HSE06 gives tellurium(IV) oxide in Fdd2, #43 a calculated lowest direct bandgap of 5.270 eV. Experimentally, TeO2 (alpha-TeO2 (paratellurite), P41212) has a smallest direct gap of 3.79 eV (powder, diffuse reflectance spectroscopy).